HSE06 run on AgCu₂SbTe₄ in I4̄2m, +1.5% biaxial strain in the (110) plane (remark: doubtful) finished: calculated E_g = 0.24 eV
MS0 run on CrB-type YGe, +3.6% shear strain between [010] and [100] finished: calculated E_g = 0.00 eV [experimental value: unstrained YGe (Cmcm): band gap = 0 eV (metallic, no gap)]
rSCAN run on KRhSe₂ in P3̄m1 finished: calculated E_g = 1.05 eV
HSE12s run on B₄P₃Sb in P3m1, -0.5% uniaxial strain along [1-100] finished: calculated E_g = 0.42 eV
WC run on Heusler Co2MnGa in Fm-3m, -2% biaxial strain in the (111) plane finished: calculated E_g = 0.00 eV [experimental value: unstrained Co2MnGa (Fm-3m): band gap = 0 eV (a metal, no gap)]
HSE06 run on In4GeBi2S in I-42m, on the lattice of In4GeSb2S finished: calculated E_g = 0.00 eV
HSE06 run on Pb₄SnS₄Se in R3̄m, -2% biaxial strain in the (0001) plane finished: calculated E_g = 0.21 eV
PBEsol+D3(BJ) run on Na₂Mg₂SbBi in P4mm finished: calculated E_g = 0.63 eV